First-principles data

PbGeC₂ (P3m1) (keeping the PbSiC₂ lattice) was studied in PET-MAD-S 1.6 (machine-learned potential), where its B0 equals 177 GPa.
In3GaTe4 (I-42m) was studied in PBE, where its formation energy equals -0.29 eV/atom.
Within PBEsol, Ni₅CoFe₂ (Pmmm) (-1.6% biaxial strain parallel to (100)) is found to have a density of states within about 0.2 eV of the Fermi energy of 0.659 states/eV per atom, a spin polarization near EF of -54.79 %, a largest on-site spin moment of 2.741 μB, a strain energy per atom of 5.337 meV per atom and a direction-averaged in-plane stress σip (positive for tension) of -5.202 GPa.
FeCu₂GeS₄ (I4̄2m) (+1.6% [001] uniaxial strain, lateral dimensions fixed) was studied in PBE (remark: not the ground state), where its net magnetization equals 0.49 Bohr magnetons per atom.
V₂LiNaSe₄ (P2/m) (+1.5% strain applied along the [001] axis) was studied in PBEsol, where its longest V–X distance (X = first-shell neighbor) equals 2.599 Å and its average transverse strain equals -0.350 %.
VSi₄C₅ (Imm2) (keeping the NbSi₄C₅ lattice) was studied in PBE, where its net magnetization equals 0.10 Bohr magnetons per atom.
Within r2SCAN, WHfO₅ (Amm2) (remark: doubtful: it includes the strain energy of another functional's geometry) is found to have a formation energy of -2.85 eV/atom.
ordered Ga₀.₅Al₀.₅N (P3m1) was studied in r2SCAN, where its calculated minimum direct band gap equals 3.390 eV.
AuNa₃H₄O₄ (Cm) was studied in PBE (remark: doubtful: it includes the strain energy of another functional's geometry), where its formation energy equals -0.98 eV/atom.
Within MACE-MPA-0 (machine-learned potential), zincblende AlP (-0.5% biaxial strain parallel to (110)) is found to have a cell volume per atom of 20.5 Å³ per atom.
When unstrained NaNO3 (nitratine, R-3c) is measured, the refractive index is 1.5 (at 589 nm, mean refractive index). When unstrained NaNO3 (nitratite, R-3c) is measured, the size of the birefringence is 0.251 (at 589 nm, uniaxial negative). Within PBEsol, calcite-type NaNO₃ ((0001) biaxial strain, ε∥ = +1.5%, ε⊥ = 0) is found to have a softest optical mode frequency at q = 0 (negative if unstable) of 70.75 cm⁻¹, a relative permittivity εr (electronic contribution, averaged over directions) of 2.252, a directionally averaged long-wavelength refractive index of 1.501 and an extraordinary minus ordinary refractive index of -0.228.
hexagonal close-packed Lu was studied in WC, where its density of states within about 0.2 eV of the Fermi energy equals 1.645 states/eV per atom and its average vF equals 3.028 10⁵ m/s.
Within PBEsol, AlAgPdTi (F4̄3m) is found to have a cell volume per atom of 15.3 Å³ per atom.
RuCaSrO₄ (I4mm) was studied in PBEsol, where its unit cell dimension a equals 3.799 Å, its c-axis lattice parameter equals 12.39 Å, its density ρ equals 5.439 g/cc and its average nearest-neighbor distance ⟨dNN⟩ equals 2.058 Å.
Experiment gives BePbF4 (Pnma) at ambient pressure a volume of 12.91 Å³/atom (diffraction). Within rev-vdW-DF2, BePbF4 (Pnma) (at 0.5 GPa) is found to have a cell volume per atom of 14.2 Å³ per atom.
CuAu-ordered CuInS2 (P-4m2) (+2% uniaxial strain along [100]) was studied in PET-OMAD-S (machine-learned potential), where its strain energy per atom equals 1.915 meV per atom and its uniaxial tensile stress (negative in compression) equals 1.495 GPa.
Within WC, CrWTaC (P3̄m1) (P3̄m1 ordering, 0% unlike pairs) is found to have a density of states within about 0.4 eV of the Fermi energy of 0.786 states/eV per atom.
HgSnS₂ (P4mm) was studied in LDA (remark: doubtful), where its density of states within about 0.2 eV of the Fermi energy equals 0.213 states/eV per atom.
Within PBEsol, Sn3Si7 (R3m) is found to have a single-crystal elastic constant C44 of 39.01 GPa, a Hill-averaged Poisson ratio of 0.254, an empirical Vickers hardness estimate of 6.219 GPa, a longitudinal wave speed cL in a polycrystal of 5.722 km/s, a transverse sound velocity vt of the polycrystalline aggregate of 3.285 km/s and a Debye temperature from elastic constants of 376.3 K.
As measured, AgCd (Pm-3m) has a volume of 18.46 Å³/atom (diffraction). Within PBEsol, AgCd (Pm3̄m) is found to have a cell volume per atom of 18.2 Å³ per atom.
NiCo₄Rh (Cm) ((001) biaxial strain, ε∥ = +3%, ε⊥ = 0) was studied in PBE, where its average nearest-neighbor distance ⟨dNN⟩ equals 2.514 Å, its smallest first-neighbour distance of nickel equals 2.489 Å and its longest Ni–X distance (X = first-shell neighbor) equals 2.658 Å.
Within LAK, ordered Sn₀.₂Si₀.₃Ge₀.₅ (I4̄m2) (+3% biaxial strain parallel to (100)) is found to have a strain energy per atom of 21.21 meV per atom and a direction-averaged in-plane stress σip (positive for tension) of 4.186 GPa.
Within PET-MAD-S 1.6 (machine-learned potential), PbLa₃ (Pm3̄m) is found to have a cell volume per atom of 33.5 Å³ per atom.
ordered Sn₀.₂₅Si₀.₂₅Ge₀.₅ (P4̄m2) (-1% biaxial strain parallel to (001)) was studied in r2SCAN, where its cell volume per atom equals 24.5 Å³ per atom.